{"formula": "Ca1 Fe1 Ni1 Si2", "sg": "I4̄m2, #119", "case": "under biaxial strain of -1% in the (001) plane", "xc": "PBEsol", "remark": "doubtful: the average over energy may be far from the value at the Fermi level itself, and can even change the other way", "mean density of states in a window of roughly ±0.2 eV centred on EF [states/eV per atom]": 0.458}
{"formula": "Mn1 Ti1 W1", "sg": "I4mm, #107", "case": "+2% biaxial (110) strain at constant perpendicular cell length", "xc": "SCAN", "mean density of states in a window of roughly ±0.2 eV centred on EF [states/eV per atom]": 0.422, "Fermi-surface average of vF [10⁵ m/s]": 5.229}
{"formula": "Ag3 Co3 W2", "sg": "Amm2, #38", "xc": "r²SCAN", "mean density of states in a window of roughly ±0.2 eV centred on EF [states/eV per atom]": 0.965}
{"formula": "Al5 Ta1 Ti4", "sg": "P4/mmm, #123", "xc": "SCAN+rVV10", "mean density of states in a window of roughly ±0.2 eV centred on EF [states/eV per atom]": 0.703}
{"formula": "Ag2 Sb1 Se4 Sn1", "sg": "P2/m, #10", "xc": "r²SCAN", "mean density of states in a window of roughly ±0.2 eV centred on EF [states/eV per atom]": 0.210}
{"formula": "CaPtSe3", "sg": "P63/mmc", "xc": "SCAN", "mean density of states in a window of roughly ±0.2 eV centred on EF [states/eV per atom]": 0.086}
{"formula": "NpS", "sg": "Fm-3m", "case": "+1.6% biaxial strain in the (001) plane", "lab value": "unstrained NpS (Fm-3m): ordered moment 0.9 μB (for Np)", "xc": "HSE06", "remark": "doubtful: the cells may be in different spin or electronic states, so their differences needn't come from the stated change", "mean density of states in a window of roughly ±0.2 eV centred on EF [states/eV per atom]": 0.894, "spin polarization P close to the Fermi level [%]": 65.89, "largest on-site spin moment [μ_B]": 3.779, "E_strained − E_unstrained [meV atom⁻¹]": -35.68, "mean in-plane stress σ∥ (positive = tensile) [GPa]": 2.350}
{"formula": "WAlO4", "sg": "Cmmm", "xc": "vdW-DF-cx", "mean density of states in a window of roughly ±0.2 eV centred on EF [states/eV per atom]": 0.218}
{"formula": "Pt2 S1 Se5 Sn1", "sg": "P3m1, #156", "case": "under biaxial strain of +2% in the (0001) plane", "xc": "LDA", "mean density of states in a window of roughly ±0.2 eV centred on EF [states/eV per atom]": 0.155}
{"formula": "Co1 Fe1 Ni2", "sg": "I4/mmm, #139", "xc": "optPBE-vdW", "mean density of states in a window of roughly ±0.2 eV centred on EF [states/eV per atom]": 0.649, "Fermi-surface average of vF [10⁵ m/s]": 3.461, "spin polarization P close to the Fermi level [%]": -51.79, "largest on-site spin moment [μ_B]": 2.719}
{"formula": "Cr1 N4 Nb1 Ti2", "sg": "I4̄m2, #119", "xc": "TM", "mean density of states in a window of roughly ±0.2 eV centred on EF [states/eV per atom]": 0.450, "spin polarization P close to the Fermi level [%]": 7.59, "largest on-site spin moment [μ_B]": 2.466}
{"formula": "Cr2 Pd1 S6", "sg": "P3̄1m, #162", "case": "pressure: 2 GPa", "xc": "PBEsol+SOC", "mean density of states in a window of roughly ±0.2 eV centred on EF [states/eV per atom]": 0.515, "largest on-site spin moment [μ_B]": 2.259, "max. abs. orbital moment on a single atom [μ_B]": 0.026}
{"formula": "C15 EuRh₂", "xc": "PBEsol", "mean density of states in a window of roughly ±0.2 eV centred on EF [states/eV per atom]": 2.594, "spin polarization P close to the Fermi level [%]": 76.36, "largest on-site spin moment [μ_B]": 6.634}
{"formula": "Fe3 Pd1", "sg": "Immm, #71", "xc": "LDA", "mean density of states in a window of roughly ±0.2 eV centred on EF [states/eV per atom]": 0.860, "Fermi-surface average of vF [10⁵ m/s]": 3.190, "spin polarization P close to the Fermi level [%]": -56.55, "largest on-site spin moment [μ_B]": 2.673}
{"formula": "cubic Laves phase NbCo₂", "case": "[001] axis strained uniaxially by -3%", "xc": "PBEsol", "remark": "doubtful: the average over energy may be far from the value at the Fermi level itself, and can even change the other way", "mean density of states in a window of roughly ±0.2 eV centred on EF [states/eV per atom]": 1.538}
{"formula": "In1 V3", "sg": "P6₃/mmc, #194", "xc": "HSE06", "remark": "doubtful: the average over energy may be far from the value at the Fermi level itself, and can even change the other way", "mean density of states in a window of roughly ±0.2 eV centred on EF [states/eV per atom]": 0.741}
{"formula": "Ga1 Mo2 Si1", "sg": "P6₃/mmc, #194", "xc": "optB88-vdW", "mean density of states in a window of roughly ±0.2 eV centred on EF [states/eV per atom]": 0.590}
{"formula": "MgZrPdHg", "sg": "F-43m", "xc": "r²SCAN", "mean density of states in a window of roughly ±0.2 eV centred on EF [states/eV per atom]": 0.505, "Fermi-surface average of vF [10⁵ m/s]": 5.398, "Hill-averaged shear modulus GH [GPa]": 31.93, "VRH-averaged elastic modulus E [GPa]": 87.63, "C11 [GPa]": 137.8, "C12 [GPa]": 102.3}
{"formula": "In1 Nb3", "sg": "P4/mmm, #123", "xc": "HISS", "mean density of states in a window of roughly ±0.2 eV centred on EF [states/eV per atom]": 0.418, "Hill-averaged shear modulus GH [GPa]": 70.57, "VRH-averaged elastic modulus E [GPa]": 185.0, "C11 [GPa]": 266.9, "C12 [GPa]": 131.5, "C13 [GPa]": 115.1}
{"formula": "Se1 Sn3 Te4 Zn2", "sg": "R3m, #160", "xc": "HSE06", "mean density of states in a window of roughly ±0.2 eV centred on EF [states/eV per atom]": 0.091}
{"formula": "Au3 Ga1 Sr1", "sg": "I4mm, #107", "xc": "PBEsol+SOC", "mean density of states in a window of roughly ±0.2 eV centred on EF [states/eV per atom]": 0.434}
{"formula": "V2CrTi", "sg": "P4/mmm", "xc": "HISS", "mean density of states in a window of roughly ±0.2 eV centred on EF [states/eV per atom]": 1.032, "Fermi-surface average of vF [10⁵ m/s]": 4.798, "C11 [GPa]": 276.0, "C12 [GPa]": 164.7, "C13 [GPa]": 151.2, "C33 [GPa]": 308.4}
{"formula": "Co1 Mn2 Sc3", "sg": "P4/mmm, #123", "xc": "r²SCAN", "mean density of states in a window of roughly ±0.2 eV centred on EF [states/eV per atom]": 0.891, "spin polarization P close to the Fermi level [%]": -39.45, "largest on-site spin moment [μ_B]": 3.217}
{"formula": "MnAu2Ag6", "sg": "P-1", "xc": "PBEsol+SOC", "mean density of states in a window of roughly ±0.2 eV centred on EF [states/eV per atom]": 0.349, "largest on-site spin moment [μ_B]": 3.952, "max. abs. orbital moment on a single atom [μ_B]": 0.014}
{"formula": "Ni2 Ru1 Si4 V2", "sg": "P3m1, #156", "xc": "SCAN+rVV10", "mean density of states in a window of roughly ±0.2 eV centred on EF [states/eV per atom]": 0.553, "spin polarization P close to the Fermi level [%]": 19.69, "largest on-site spin moment [μ_B]": 1.022}
{"formula": "YCoIr4", "sg": "Cmmm", "case": "at 5 GPa", "xc": "r²SCAN", "mean density of states in a window of roughly ±0.2 eV centred on EF [states/eV per atom]": 1.221}
{"formula": "As1 W1", "sg": "Pnma, #62", "xc": "rev-vdW-DF2", "mean density of states in a window of roughly ±0.2 eV centred on EF [states/eV per atom]": 0.460}
{"formula": "LaScSi", "sg": "I4/mmm", "xc": "r²SCAN", "mean density of states in a window of roughly ±0.2 eV centred on EF [states/eV per atom]": 1.163}
{"formula": "Cr3Ir", "sg": "Pm-3n", "case": "+1.5% biaxial strain in the (001) plane", "xc": "LDA", "mean density of states in a window of roughly ±0.2 eV centred on EF [states/eV per atom]": 1.530}
{"formula": "ZrTaGaC", "sg": "P-3m1", "xc": "LDA", "mean density of states in a window of roughly ±0.2 eV centred on EF [states/eV per atom]": 0.291}
{"formula": "Cr1 Hf2 Mn1", "sg": "Fm3̄m, #225", "case": "[111] axis strained uniaxially by -3%", "xc": "PBEsol", "mean density of states in a window of roughly ±0.2 eV centred on EF [states/eV per atom]": 1.127, "Fermi-surface average of vF [10⁵ m/s]": 3.395, "spin polarization P close to the Fermi level [%]": -67.00, "largest on-site spin moment [μ_B]": 1.677, "E_strained − E_unstrained [meV atom⁻¹]": 7.465, "axial stress under uniaxial loading (tensile positive) [GPa]": -4.864}
{"formula": "Ta2N", "sg": "P-31m", "case": "+2.4% uniaxial strain along [1-100]", "xc": "HSE12", "mean density of states in a window of roughly ±0.2 eV centred on EF [states/eV per atom]": 0.247, "E_strained − E_unstrained [meV atom⁻¹]": 9.270, "axial stress under uniaxial loading (tensile positive) [GPa]": 9.692}